Computed values

AuSbTe(31-2) surface (No. 12) / r²SCAN+rVV10 / electron work function: 4.8 eV
CdAsP (No. 92), temperature: 600, bands: hse06, carriers: electrons, doping: 19 / perturbation theory (r²SCAN) / electronic contribution to the dielectric constant as entered in AMSET: 9.5
ordered AgAuGa<sub>0.4</sub>Al<sub>6.6</sub>N<sub>7</sub> (No. 156), wavelength: 555, thickness: 200 / r²SCAN / smallest principal value of ħω_p: 0.00 eV / ratio of the two largest principal plasma energies (smaller/larger): 1 / power reflection coefficient at 555 nm: 4 % / plasmonic FOM (−Re ε/Im ε) at 555 nm: 0.00 / lightness in CIE L*a*b* colour space: 30 / redness (a*): 26
lutetium oxysulfide (Lu<sub>2</sub>O<sub>2</sub>S) (No. 164), temperature: 300, grain: 20 / Boltzmann equation in PET-MAD, on a structure that the potential relaxed and DFT didn't / MLIP-BTE ⟨κ<sub>lat</sub>⟩ at 300 K: 14.75 W m-1 K-1 / lattice thermal conductivity (LTC) along the highest-LTC direction, MLFF-based BTE, 300 K: 16.95 W m-1 K-1 / smallest principal value of the MLIP-based BTE lattice thermal conductivity tensor at 300 K: 10.34 W m-1 K-1 / κ<sub>L</sub> anisotropy (max/min) at 300 K from the phonon BTE with an ML potential: 1.64 / average lattice thermal conductivity without isotope scattering at 300 K from the Boltzmann transport equation with a machine-learned interatomic potential: 14.79 W m-1 K-1 / mode-averaged relative phonon linewidth ⟨Γ/ω⟩ (MLFF + BTE, 300 K): 1.20 %
strontium nickelate (SrNiO<sub>3</sub>) (No. 15), (111) surface, treated as non-magnetic / r²SCAN+rVV10 (remark: may be polar) / surface energy σ: 1.5 J m⁻²
YZr2Pt2AuSb4 (I-42d) / HSE06 / theoretical electronic band gap: 0.7 eV
cadmium selenide (CdSe) (No. 223) / r²SCAN / total magnetic moment per atom: 0.0 Bohr magnetons per atom
imiterite (Ag2HgS2) (P21/c) / r²SCAN / V/N: 21 A^3/atom [expt.: volume 20.34 Å³/atom (diffraction)]
Li<sub>2</sub>PdSc<sub>4</sub>Si<sub>8</sub>O<sub>24</sub> (No. 2) / HSE06 / theoretical minimum direct band gap: 3.56 eV
Cs3CuSiTe3Se (Cm) / r²SCAN / ΔH<sub>f</sub>: -0.9 eV/atom
Na<sub>2</sub>TlW<sub>2</sub>Mo<sub>2</sub>O<sub>12</sub> (No. 115) / r²SCAN, for the best-conducting or the mean polarisation / energy ħω_pl of the lowest plasma resonance (highest-conductivity or mean polarisation): 1.91 eV
CaCuZn<sub>2</sub> (No. 63) / r²SCAN / ΔH<sub>f</sub>: -0.2 eV/atom
galena (PbS) (Fm-3m), (100) surface / r²SCAN+rVV10 / ionization potential: 4.4 eV [expt.: PbS (Fm-3m): ionisation energy 5 eV (photoemission threshold)]
Hg<sub>2</sub>In<sub>4</sub>Pb<sub>3</sub>(01-13) surface (No. 164) / r²SCAN / electron work function: 3.9 eV
chalcopyrite BeSiAs2 (I-42d) / Boltzmann equation in r²SCAN / ratio of coherence conductivity κ<sub>c</sub> to total lattice thermal conductivity κ<sub>L</sub> at 300 K (BTE with the r2SCAN functional): 0.37 % / max-to-min anisotropy ratio of the phonon thermal conductivity at 300 K from r²SCAN BTE calculations: 1.01 / κ<sub>lat</sub> along the lowest-conductivity axis (T = 300 K, BTE, r²SCAN): 123.16 W m-1 K-1 / r2SCAN BTE mode-averaged phonon linewidth normalized by frequency at 300 K: 0.21 % / r2SCAN BTE lattice thermal conductivity at 300 K, averaged over x, y and z: 123.68 W m-1 K-1 / r2SCAN orientationally averaged lattice thermal conductivity κ<sub>lat</sub> for 20 nm grains at 300 K: 9 W m-1 K-1
chalcopyrite lithium gallium telluride, gap: HSE06, wavelength: 248, period: 100, width: 30, height: 190 / Meep, on r²SCAN+rVV10 with the gap of HSE06 / wire-grid polarizer extinction ratio at 248 nm: 59.4 dB / WGP transmission T (λ = 248 nm): 32 %